- bismuth monophosphide [No. 187]: DFT (PBEsol) atomic volume 24 A^3/atom
- ZrSiO4 [F-43m]: DFT (PBE) atomic volume 24 A^3/atom; vs lab value: ZrSiO4 (I41/amd): volume 10.93 Å³/atom (diffraction)
- rock salt yttrium(III) nitride [No. 225]: DFT (PBE) atomic volume 15 A^3/atom; vs lab value: volume 14.65 Å³/atom (diffraction)
- Ti2Zr [No. 191]: DFT (PBEsol) atomic volume 19 A^3/atom
- elemental tantalum [No. 229]: PET-OMAD-S (machine-learned potential) atomic volume 18 A^3/atom; vs lab value: volume 18.06 Å³/atom (diffraction)
- AlAuO2 [No. 166]: MACE-MPA-0 (machine-learned potential) atomic volume 12 A^3/atom
- hcp copper, under biaxial strain of +2% in the (0001) plane: EAM (force field) atomic volume 12 A^3/atom; vs lab value: unstrained Cu (Fm-3m): volume 11.83 Å³/atom (diffraction)
- Au4AgIn2Sn [Pmm2]: DFT (r2SCAN) atomic volume 21 A^3/atom
- N5Nb2Ta2V [No. 12], at 3 GPa: PET-OMAD-S (machine-learned potential) atomic volume 10 A^3/atom
- InMo3Te3 [No. 176], under uniaxial strain of +2% in the [11-20] direction: DFT (r2SCAN) atomic volume 26 A^3/atom
- ordered In0.25Al0.75P0.5As0.5 [No. 6]: SevenNet-0 (machine-learned potential) atomic volume 23 A^3/atom
- WS3 [Pm-3m]: DFT (PBEsol) atomic volume 25 A^3/atom
- galena (lead monosulfide) [No. 225]: optB88-vdW atomic volume 27 A^3/atom; vs lab value: volume 26.15 Å³/atom (diffraction)
- AlIn2O6Sc [No. 8]: MACE-MPA-0 (machine-learned potential) (remark: doubtful: it relaxed to a cell whose proportions differ from the given one's by over 8%) atomic volume 13 A^3/atom
- Ge7Si5 [No. 8], under biaxial strain of -2.4% in the (001) plane: GFN1-xTB (tight binding) atomic volume 23 A^3/atom
- Al2InGaO6 [P-6m2]: DFT (PBE) atomic volume 11 A^3/atom
- Cl6Cs2Ta [No. 225]: SevenNet-l3i5 (machine-learned potential) atomic volume 34 A^3/atom; vs lab value: volume 30.10 Å³/atom (200 K, diffraction)
- CuGaN2Rb [No. 115], under uniaxial strain of +1% in the [001] direction: DFT-LDA atomic volume 17 A^3/atom
- indium monophosphide [No. 194]: PET-OMAD-S (machine-learned potential) atomic volume 21 A^3/atom; vs lab value: InP (F-43m): volume 25.27 Å³/atom (diffraction)
- Li2O4RhSc [No. 164]: DFT (r2SCAN) atomic volume 12 A^3/atom
- CaNb2O6Pb [No. 38], under uniaxial strain of -3% in the [100] direction: DFT (PBEsol) atomic volume 13 A^3/atom
- ordered Mg0.5Zn0.5O [No. 122], under biaxial strain of -0.5% in the (100) plane: MACE-MPA-0 (machine-learned potential) atomic volume 12 A^3/atom
- HfO8SiTiZr [No. 3], under biaxial strain of +1% in the (100) plane: DFT (PBEsol) atomic volume 12 A^3/atom
- GaInN3Y [No. 12]: DFT (PBE) atomic volume 13 A^3/atom